Simulation summary

BaInVF6 [P3m1]
functional: HSE06 hybrid DFT
calculated maximum bandgap in the neighbourhood of the Fermi energy: 3.179 eV
calculated gap between the highest occupied and lowest unoccupied levels: 3.179 eV
maximum spin magnetic moment on a single atom: 1.650 μ_B

Cd6S4SeTe [R3, no. 146], neutral vacant S site (Va_S) (site 1 of 2), 24-atom cell
functional: HSE06 hybrid DFT
calculated maximum bandgap in the neighbourhood of the Fermi energy: 1.851 eV
calculated gap between the highest occupied and lowest unoccupied levels: 1.851 eV

Al2In4P5Sb [P1, no. 1]
functional: r2SCAN0
calculated maximum bandgap in the neighbourhood of the Fermi energy: 2.284 eV
calculated gap between the highest occupied and lowest unoccupied levels: 2.284 eV

silver bismuth fluoride (AgBiF4) [I41md, no. 109], Sn substitutional on Bi (Sn_Bi), 1 in 4
functional: HSE06 hybrid DFT
remark: doubtful: a hybrid seldom loses a moment, so this one has probably kept a false state from its start
calculated maximum bandgap in the neighbourhood of the Fermi energy: 2.434 eV
calculated gap between the highest occupied and lowest unoccupied levels: 0.000 eV
net magnetic moment of the simulation cell (spin only): 0.000 μ_B
maximum spin magnetic moment on a single atom: 0.000 μ_B

In5P4As [I-4, no. 82], neutral As on the P site (As_P), 30-atom cell
functional: mBJ
calculated maximum bandgap in the neighbourhood of the Fermi energy: 1.307 eV
calculated gap between the highest occupied and lowest unoccupied levels: 1.307 eV

barium zirconium oxide (BaZrO3) [I4/mcm, no. 140]
functional: RS-DDH
calculated maximum bandgap in the neighbourhood of the Fermi energy: 5.350 eV
calculated gap between the highest occupied and lowest unoccupied levels: 5.350 eV
experiment: BaZrO3 (perovskite, Pm-3m): band gap = 5.0 eV (powder, optical spectroscopy)

cesium rubidium iron fluoride (Cs2RbFeF6) [Fm-3m, no. 225], Mn substitutional on Fe (Mn_Fe), 1 in 4
functional: DFT (PBEsol)
remark: doubtful: the moment doesn't fit the electron count, so bands are partly filled on this k-mesh
calculated maximum bandgap in the neighbourhood of the Fermi energy: 1.317 eV
calculated gap between the highest occupied and lowest unoccupied levels: 0.000 eV

Ge3Si [Pmma], Ga substituting for Ge (site 3 of 3), 1 in 24
functional: HSE06 hybrid DFT
calculated maximum bandgap in the neighbourhood of the Fermi energy: 0.753 eV
calculated gap between the highest occupied and lowest unoccupied levels: 0.000 eV

cesium rhenium oxide (Cs3ReO5) [Cmcm, no. 63], N substitutional on O (N_O) (site 3 of 3), 1 in 20
functional: r2SCAN meta-GGA
calculated maximum bandgap in the neighbourhood of the Fermi energy: 2.338 eV
calculated gap between the highest occupied and lowest unoccupied levels: 2.338 eV

LiAcSbH [P3m1], neutral Ac interstitial, 32-atom cell
functional: DFT-LDA
calculated maximum bandgap in the neighbourhood of the Fermi energy: 0.499 eV
calculated gap between the highest occupied and lowest unoccupied levels: 0.000 eV

magnesium cadmium zinc sulfide (MgCdZn2S4) [I-42m, no. 121]
functional: DFT (PBEsol)
calculated maximum bandgap in the neighbourhood of the Fermi energy: 2.000 eV
calculated gap between the highest occupied and lowest unoccupied levels: 2.000 eV

4H-SnS2, Zn substitutional on Sn (Zn_Sn), 1 in 8
functional: DFT-LDA
calculated maximum bandgap in the neighbourhood of the Fermi energy: 0.767 eV
calculated gap between the highest occupied and lowest unoccupied levels: 0.000 eV
experiment: undoped SnS2 (4-layer polytype, P63mc): band gap = 2.22 eV (optical absorption)

magnesium ruthenium hydride (Mg2RuH4) [Cmcm, no. 63], Sr substitutional on Mg (Sr_Mg), 1 in 16
functional: r2SCAN meta-GGA
calculated maximum bandgap in the neighbourhood of the Fermi energy: 1.115 eV
calculated gap between the highest occupied and lowest unoccupied levels: 1.115 eV

Cu2CdSiS4 [Pmn21], Ag substituting for Cd, 1 in 4
functional: r2SCAN meta-GGA
calculated maximum bandgap in the neighbourhood of the Fermi energy: 1.627 eV
calculated gap between the highest occupied and lowest unoccupied levels: 0.000 eV
experiment: undoped Cu2CdSiS4 (orthorhombic, Pmn21): band gap = 2.45 eV

MoW3S6Se2 [Imm2, no. 44]
functional: rMS-RPBEl
calculated maximum bandgap in the neighbourhood of the Fermi energy: 0.875 eV
calculated gap between the highest occupied and lowest unoccupied levels: 0.875 eV

HfGeSi2O8 [Immm, no. 71]
functional: DD-RSH-CAM
calculated maximum bandgap in the neighbourhood of the Fermi energy: 6.185 eV
calculated gap between the highest occupied and lowest unoccupied levels: 6.185 eV

indium gallium aluminum arsenide (In2GaAl2As5) [I-4m2, no. 119], Zn substitutional on Al (Zn_Al), 1 in 6
functional: r2SCAN meta-GGA
calculated maximum bandgap in the neighbourhood of the Fermi energy: 0.922 eV
calculated gap between the highest occupied and lowest unoccupied levels: 0.000 eV

Sc3In3Ga2N8 [Pm], Al substituting for In (site 3 of 3), 1 in 6
functional: DD-r2SCANH
calculated maximum bandgap in the neighbourhood of the Fermi energy: 2.918 eV
calculated gap between the highest occupied and lowest unoccupied levels: 2.918 eV

alpha-GeSe [Pnma, no. 62]
functional: DFT-LDA
calculated maximum bandgap in the neighbourhood of the Fermi energy: 0.819 eV
calculated gap between the highest occupied and lowest unoccupied levels: 0.819 eV
experiment: band gap = 1.0 eV (single crystal, optical absorption)

indium gallium aluminum nitride (In3Ga2AlN6) [R3, no. 146], Si substitutional on Ga (Si_Ga) (site 1 of 2), 1 in 4
functional: r2SCAN meta-GGA
calculated maximum bandgap in the neighbourhood of the Fermi energy: 0.745 eV
calculated gap between the highest occupied and lowest unoccupied levels: 0.000 eV

TeP2O6F2 [P-3, no. 147], neutral native O interstitial (O_i), 33-atom cell
functional: MS-B86bl
calculated maximum bandgap in the neighbourhood of the Fermi energy: 3.886 eV
calculated gap between the highest occupied and lowest unoccupied levels: 3.886 eV

magnesium cadmium zinc oxide (Mg3Cd4ZnO8) [Pmm2, no. 25]
functional: r2SCAN meta-GGA
calculated maximum bandgap in the neighbourhood of the Fermi energy: 1.141 eV
calculated gap between the highest occupied and lowest unoccupied levels: 1.141 eV

gallium aluminum phosphide (Ga4Al3P7) [Imm2, no. 44]
functional: DFT (PBEsol)
calculated maximum bandgap in the neighbourhood of the Fermi energy: 1.470 eV
calculated gap between the highest occupied and lowest unoccupied levels: 1.470 eV

Zn4STe3 [P1, no. 1], neutral vacant Te site (Va_Te) (site 2 of 3), 32-atom cell
functional: r2SCAN meta-GGA
calculated maximum bandgap in the neighbourhood of the Fermi energy: 1.359 eV
calculated gap between the highest occupied and lowest unoccupied levels: 1.359 eV